Calculated properties

DFT (PBE) predicts that orthorhombic Mg₃NiC₄(010) [Immm, no. 71] (film 8.6 angstroms in thickness) has a theoretical direct gap E_g,dir of 0.564 eV.

optB86b-vdW predicts that rhombohedral PbCdTe₂(112̄0) [R3̄m, no. 166] (film 4.4 angstroms in thickness) has a theoretical direct gap E_g,dir of 1.384 eV.

DFT (PBE) gives TiSiC2 [P63mc] a theoretical direct gap E_g,dir of 1.028 eV.

HSE06@PBE gives the (11-20) surface of wurtzite SiGe [P63mc] (5.9 Å film, hydrogen-capped) a theoretical direct gap E_g,dir of 3.266 eV.

r2SCANh predicts that the (010) surface of HfSiO4 [Cmmm] (6.5 Å film) has a theoretical direct gap E_g,dir of 3.532 eV.

HSE06@PBE predicts that rhombohedral InGaS₃ [R32, no. 155] has a theoretical direct gap E_g,dir of 1.175 eV. In experiments on InGaS3 (P61), the band gap is 2.73 eV (imaging spectroscopic ellipsometry).

HSE06@PBE predicts that ferroelectric lithium tantalate(112̄0) [R3c, no. 161] (film 10.4 angstroms in thickness) has a theoretical direct gap E_g,dir of 5.274 eV. As measured, bulk LiTaO3 (R3c) has a smallest direct gap of 4.9 eV (298 K).

PBE0@PBE predicts that orthorhombic SnGeO₄ [Cmmm, no. 65] has a theoretical direct gap E_g,dir of 3.071 eV.

HSE06@PBE predicts that rhombohedral Cs₄CdAsP [R3m, no. 160] has a theoretical direct gap E_g,dir of 1.520 eV.

DFT (PBE) predicts that delafossite copper indium oxide has a theoretical direct gap E_g,dir of 0.491 eV.

DFT-LDA predicts that rhombohedral Ga₅P₃As₂(112̄0) [R3m, no. 160] (film 7.9 angstroms in thickness) has a theoretical direct gap E_g,dir of 1.463 eV. In the lab, GaP0.6As0.4 (alloy, F-43m) shows a smallest direct gap of 2.16 eV (polycrystal, 1e+17 carriers per cm³, 300 K, electroreflectance).

GLLB-SC predicts that elpasolite-type Cs₂AgInF₆ has a theoretical direct gap E_g,dir of 5.058 eV.

DFT (PBEsol) predicts that the (100) surface of LaCuOSe [P4/nmm] (8.0 Å film) has a theoretical direct gap E_g,dir of 1.495 eV. As measured, bulk LaCuOSe (P4/nmm) has a band gap of 2.8 eV (powder, diffuse reflectance absorption edge).

r2SCAN meta-GGA gives monoclinic calcium carbide-II(010) (film 4.1 angstroms in thickness) a theoretical direct gap E_g,dir of 3.902 eV.

DFT (PBEsol) gives Ruddlesden–Popper KLaTiO₄(100) (film 7.6 angstroms in thickness) a theoretical direct gap E_g,dir of 3.012 eV. In the lab, bulk KLaTiO4 (P4/nmm) shows a band gap of 4.09 eV (powder).

PW91 predicts that α-cristobalite silica has a theoretical direct gap E_g,dir of 5.585 eV. Experimentally, SiO2 (P42/mnm) has an optical gap of 8.75 eV (single crystal, 290 K, optical absorption threshold).